Calculated properties

GGA-PBEsol predicts that the cesium copper zirconium sulfide CsCuZrS3 (Cmcm) has an E_f of -1.34 eV/atom.
revTPSS predicts that A15 Nb3Pb has a cell volume per atom of 18.8 Å3/atom. In experiments on Nb3Pb (Pm-3n), the volume is 18.30 Å³/atom (diffraction).
r2SCAN+rVV10 gives LiH (Fm-3m) an E_f of -0.48 eV/atom. Measurements on it find a formation enthalpy of -91 kJ/mol, or -0.472 eV/atom (NaCl type, 298 K).
HSE06+D3 gives brownmillerite-type Ca2Fe2O5 a calculated minimum direct energy gap of 3.32 eV.
optB86b-vdW predicts that filled skutterudite CeFe4P12 (Im-3) has a lattice parameter along the a axis of 7.769 Å. As measured, it has a = 7.792 Å (filled skutterudite, X-ray diffraction).
r2SCANh predicts that TbFeO3 (Pnma) (remark: 4f levels left out) has a calculated minimum direct energy gap of 3.05 eV.
optB88-vdW gives B2 RuAl (Pm-3m) a lattice parameter along the a axis of 3.002 Å. Experiment gives RuAl (Pm-3m) a = 2.992 Å (quoted from Fleischer et al.).
vdW-DF-cx gives rutile FeF2 (P42/mnm) (remark: in its own antiferromagnetic order) a magnetic moment of 0.00 μ_B/atom. In experiments on FeF2 (amorphous), the saturation moment per atom is 1.3 μB (film, approximate; saturated at high field, below 21 K, magnetization).
optB86b-vdW gives kosmochlor (NaCrSi2O6) an E_f of -2.60 eV/atom.
vdW-DF2 predicts that C15 YFe2 has a lattice parameter along the a axis of 7.420 Å. When it is measured, a = 7.357 Å (C15 cubic Laves phase, 300 K, powder XRD).
PBE0 predicts that the lutetium manganese oxide LuMnO3 (P63cm) has a K_0 of 177 GPa.
LAK gives Magnéli phase W10O29 an E_f of -2.40 eV/atom. Measurements on it find a formation enthalpy of -16200 kJ/mol for W20O58 (monoclinic).
optB88-vdW gives CrB-type ScSi (Cmcm) a cell volume per atom of 18.1 Å3/atom.
DD-RSH-CAM predicts that CaAlSiN3 (Cc) (using the r²SCAN-relaxed structure) has a calculated electronic band gap of 5.74 eV. In the lab, CaAlSiN3 (orthorhombic, Cmc21) shows a band gap of 4.91 eV.
AM05 gives intermetallic Mn3Sn (P63/mmc) a longitudinal wave velocity v_l of 5.36 km/s, a S-wave velocity V_S of 2.71 km/s and a T_D of 375 K.
BLYP gives CsYHgSe3 (Cmcm) a cell volume per atom of 35.5 Å3/atom. As measured, it has a volume of 30.65 Å³/atom (153 K, diffraction).